Simulation summary

[r2SCAN+rVV10] Ga2Ge2O7 (C2/c): shear modulus = 55 GPa, elastic modulus = 140 GPa
[rev-vdW-DF2] CClF₃ (No. 36): ρ_calc = 2.10 g/cm³, energy relative to the most stable decomposition products = 17 meV/atom
[DFT (r2SCAN)] BaGe3 (P63/mmc): ρ_calc = 5.66 g/cm³, energy relative to the most stable decomposition products = 83 meV/atom, cohesion energy = 3.81 eV per atom, DOS(EF) = 0.34 per eV per atom
[DFT (r2SCAN)] B20 RhGe: K0 = 97 GPa
[hybrid DFT (HSE06)] Ag₃AsSe₄ (No. 31): calculated Eg = 0.93 eV
[DFT (r2SCAN)] Tb3Ag3Ga8 (Immm): ρ_calc = 8.58 g/cm³, energy relative to the most stable decomposition products = -1 meV/atom, DOS(EF) = 0.20 per eV per atom
[r2SCAN+rVV10] rock-salt SrTe (Fm-3m): mean atomic volume = 37.0 A^3/atom
[DFT (r2SCAN)] AuInTe2 (I-42d): magnetic moment per atom = 0.00 μ_B/atom
[DFT (r2SCAN)] CaNi₂Si (No. 194): mean atomic volume = 16.7 A^3/atom [measured: volume = 17.16 Å³/atom (diffraction)]
[r2SCAN+rVV10] SrWN₃ (No. 14), (010) surface plane: surface energy per unit area = 0.86 J m-2
[r2SCAN+U] Sr₂GdMoO₆ (No. 14): maximum local magnetic moment = 6.83 Bohr magnetons, μ_0M_s = 0.00 T, min(E_non-FM) − EFM = -5 meV per magnetic atom
[DFT (r2SCAN)] La₄Cu₃Sb₈ (No. 121): calculated Eg = 0.00 eV
[r2SCAN+rVV10] YSi3 (I4/mmm): formation energy per atom = -0.35 eV per atom
[r2SCAN+rVV10] In₅Bi₂Te (No. 8): formation energy per atom = -0.09 eV per atom
[DFT (r2SCAN)] Ca₄Sb₂O₉ (No. 165): formation energy per atom = -2.57 eV per atom
[r2SCANh] HfSnO₄ (No. 13): formation energy per atom = -2.82 eV per atom